- Pb3Cd2Se5 in C2/m, no. 12: PBEsol V/N 25.9 Å^3/atom
- ordered CsSnBr1.5I1.5 in Pmmm, no. 47, +0.75% biaxial strain in the (001) plane: PBE average in-plane stress (σxx + σyy)/2 (tensile > 0) 0.324 GPa
- lithium manganese(III) oxide (LiMnO2) in P-1, no. 2: PBE harmonic average of the effective mass of holes over crystal directions 2.122 m0, largest atomic spin magnetic moment 3.477 μ_B; vs expt.: LiMnO2 (Pmmn): ordered moment = 3.69 μB (for Mn, 11 K, neutron powder diffraction)
- Sn3S2Se4 in C2/m, C2/m order with 44% unlike pairs: LDA (remark: doubtful: it includes the strain energy of another functional's geometry) total energy with respect to the C2/m configuration with 56% unlike-atom pairs -0.668 meV per atom
- barium manganite (BaMnO3) in R3m, no. 160: PBE+U cell parameter a 5.727 Å, lattice parameter c 21.32 Å
- HfWMo2N4 in C2/m: AM05 density of electronic states g(E) within roughly 0.2 eV on either side of the Fermi level 0.347 states/eV per atom
- Mn3Co3Pt2 in P4mm, +2% biaxial strain in the (001) plane, other dimensions held: rVV10 (remark: not the ground state) magnetic moment per atom 2.06 μ_B/atom
- FePt2Pd in Pmmm: PBEsol density ρ 16.22 g/cc, nearest-neighbor distance averaged over all atoms 2.678 Å, cell parameter a 2.711 Å, b-axis lattice constant 3.802 Å, lattice parameter c 5.488 Å, ⟨dNN⟩ (Pd site, 12-fold coordination) 2.729 Å
- Ga5AlPAs5 in P3m1, no. 156: GFN1-xTB (tight binding) G_VRH 28.71 GPa, Young's modulus (Voigt–Reuss–Hill average) 72.87 GPa, second-order elastic constant C11 97.00 GPa, second-order elastic constant C12 36.69 GPa, second-order elastic constant C13 22.43 GPa, second-order elastic constant C33 116.6 GPa
- Cs2CdSeSO6 in R3m, no. 160, at 3 GPa: CHGNet 0.3.0 (machine-learned potential) V/N 17.4 Å^3/atom
- Zn3S2Se in P3m1, no. 156, +2.4% biaxial strain in the (11-20) plane: PBEsol electron band mass 0.12 m0
- Ti2VMn2Zn3 in Amm2, no. 38, +3% biaxial strain in the (001) plane: revPBE (remark: doubtful) magnetic moment per atom 0.46 μ_B/atom
- MgPbO2 in P4mm, no. 99: LDA electron band mass 0.58 m0
- ordered Ta0.5Nb0.5Al3 in C2/m, no. 12: PBEsol cell parameter a 9.353 Å, b-axis lattice constant 3.827 Å, lattice parameter c 7.653 Å, density ρ 5.790 g/cc, nearest-neighbor distance averaged over all atoms 2.704 Å, cell angle beta (conventional cell) 114.2 deg
- NaSb2 in Fd-3m, no. 227: PBEsol+D3(BJ) calculated VBM–CBM gap 0.00 eV
- ordered Si0.5Ge0.5 in Pmma, no. 51, at 6 GPa: SCAN calculated VBM–CBM gap 0.44 eV; vs expt.: Si0.5Ge0.5 (alloy, amorphous): optical gap = 1.45 eV (film, hydrogenated a-Si,Ge:H, about 50 at.% Ge, glow discharge, Tauc plot)